DFT results

GaIn2As3 [No. 63] was studied in LAK, where its electronic density of states near the Fermi level (within about 0.4 eV) equals 0.424 states/eV per atom. Within DFT-PBEsol, Zn4TeSe3 [No. 215] is found to have a ρ of 5.469 g cm⁻³, a mean nearest-neighbor separation of 2.476 angstrom, a unit-cell parameter a of 5.750 angstrom and an avg. NN distance at the Zn site (4 neighbors) of 2.491 angstrom. Within DFT-PBEsol, Sc2GaAl2Sb5 [No. 8] (Cm order with 50% unlike pairs) is found to have a volume of 31.2 A^3/atom. As measured, MgGeN2 (Pna21) has a density of 4.41 g/cm³ (X-ray density, X-ray powder diffraction). Within DFT (LDA), MgGeN2 [No. 160] is found to have a unit-cell parameter a of 3.168 angstrom, a unit-cell parameter c of 16.04 angstrom, a ρ of 4.464 g cm⁻³ and a mean nearest-neighbor separation of 1.860 angstrom. Experimentally, BiO2 (P21/m) has a volume of 23.80 Å³/atom (298 K, diffraction). Within DFT (r2SCAN), BiO2 [P42/mnm] (started as rutile) is found to have a volume of 15.4 A^3/atom. Within PBEsol+D3(BJ), InSbSe2Te [No. 160] (-2% biaxial strain in the (0001) plane) is found to have a volume of 25.3 A^3/atom. Within DFT-PBEsol, ScInGa2O6 [No. 146] (+1.5% biaxial strain in the (0001) plane, other dimensions held) is found to have a calculated E_gap of 2.61 eV. As measured, GaP0.25As0.75 (alloy, F-43m) has an electron mass of 0.15 m_e (5.7e+18 carriers per cm³, 300 K, n-type, reflectivity and Faraday rotation). Ga4PAs3 [Pc] was studied in DFT (r2SCAN), where its effective mass of electrons equals 0.08 m0.